First-principles data

Formula; Space group; Case; Method; Remark; Result; observed
Zr2AuGa3; R-3m, No. 166; (11-20) biaxial strain, ε = +2.4%; MGGAC; -; mean density of states in a window of roughly ±0.2 eV centred on E_F 0.504 states/eV per atom; -
BeZn4S3Se2; R3m, No. 160; -; DFT (PBEsol); -; average volume per atom 19 Å³ per atom; -
Pb4CdS3Se2; I4/mmm; -; DFT (PBEsol); -; "isotropic shear modulus μ (Hill approximation) 26.94 GPa; modulus of elasticity (Hill average) 69.09 GPa; elastic constant C11 88.87 GPa; elastic constant C12 52.40 GPa; elastic constant C13 16.04 GPa; elastic constant C33 129.4 GPa"; -
TaMnIr2; Pmmm, No. 47; -; PBEsol+DMFT; not the ground state; "long-time d-shell moment in the paramagnet (maximum over sites) 2.068 Bohr magnetons; maximum instantaneous local moment of a d shell 2.713 Bohr magnetons"; -
Pt7Co; I4/mmm, No. 139; -; DFT (r2SCAN); not the ground state; "mean density of states in a window of roughly ±0.4 eV centred on E_F 1.052 states/eV per atom; maximum site-projected spin moment 2.344 Bohr magnetons"; -
PtFe4Ni3; C2; -; DFT (r2SCAN); -; ΔH_f -0.1 eV per atom; -
Mg7MnO8; P4/mmm, No. 123; +1% uniaxial deformation along [110]; DFT (r2SCAN); -; mean strain normal to the load axis -0.194 %; -
neptunium monosulfide; Pm-3m, No. 221; -; MACE-MPA-0 (machine-learned potential); without LO-TO splitting; top zone-centre optical mode 190 cm⁻¹; -
FeCo4Ni8; C2/m, No. 12; pressurized to 6 GPa; hybrid DFT (HSE06); -; calculated VBM–CBM gap 0.0 eV; -
beta-tungsten monoboride; Cmcm, No. 63; +1.6% uniaxial deformation along [010]; HISS+SOC; -; "mean density of states in a window of roughly ±0.2 eV centred on E_F 0.329 states/eV per atom; avg. Fermi velocity v_F 7.659 10⁵ m/s; elastic strain energy 3.079 meV/atom; axial stress under uniaxial loading (tensile positive) 6.096 GPa"; -
Hf2IrSi2; P4/mbm, No. 127; -; PET-OMat-S (machine-learned potential); without LO-TO splitting; top zone-centre optical mode 461 cm⁻¹; -
Sr2CuMnO3Se; P4/nmm; -; hybrid DFT (HSE06); -; calculated VBM–CBM gap 0.0 eV; -
AlGa4NP4; P1, No. 1; -; DFT (PBEsol); doubtful; m_e* 0.34 m0; -
In2Pb; Fm-3m, No. 225; -; DFT-LDA; -; avg. Fermi velocity v_F 7.902 10⁵ m/s; -
C10H12N2; Cc, No. 9; pressurized to 1.5 GPa; GW (G0W0@r²SCAN); -; calculated minimum direct band gap 4.973 eV; -
BaAu; Pnma, No. 62; -; DFT (r2SCAN); -; "cell parameter a 8.355 angstrom; b lattice parameter 4.992 angstrom; cell length c 6.410 angstrom; mass density 8.304 g/cc; mean distance to the closest neighbouring atom 3.263 angstrom; shortest Ba–neighbor distance in the first coordination shell 3.399 angstrom"; a = 8.331, b = 4.931, c = 6.393 Å (diffraction, on the paper's own axes)
Hf2Ge; I4/mcm, No. 140; +1.6% (110) biaxial strain, out-of-plane dimension fixed; DFT (PBEsol); -; "elastic strain energy 9.829 meV/atom; average in-plane stress (tensile positive) 5.071 GPa"; -
4Hc-tantalum diselenide; -; (0001) biaxial strain, ε = -0.5%; rev-vdW-DF2; -; average volume per atom 22 Å³ per atom; unstrained TaSe2 (P63mc): volume 21.75 Å³/atom (diffraction)
Co4RhNiAl6; Imm2; +1% uniaxial strain along [001]; hybrid DFT (HSE06); -; calculated VBM–CBM gap 0.0 eV; -
C6H8S4; P1; at 4 GPa; DFT-LDA; doubtful; reciprocal of the direction-averaged inverse hole effective mass 2.239 m0; -
Hg3ZnTe4; R3m, No. 160; -; hybrid DFT (HSE06); -; calculated minimum direct band gap 0.275 eV; -
Pd3Au2Sn3; R-3m, No. 166; -; hybrid DFT (HSE06); doubtful; mean density of states in a window of roughly ±0.2 eV centred on E_F 0.326 states/eV per atom; -
Pd3Hg4; Immm, No. 71; -; MACE-MPA-0 (machine-learned potential); without LO-TO splitting; top zone-centre optical mode 139 cm⁻¹; -
SnCdTeSe; P4/mmm, No. 123; -; OFR2; -; "mean density of states in a window of roughly ±0.2 eV centred on E_F 0.169 states/eV per atom; avg. Fermi velocity v_F 7.622 10⁵ m/s"; -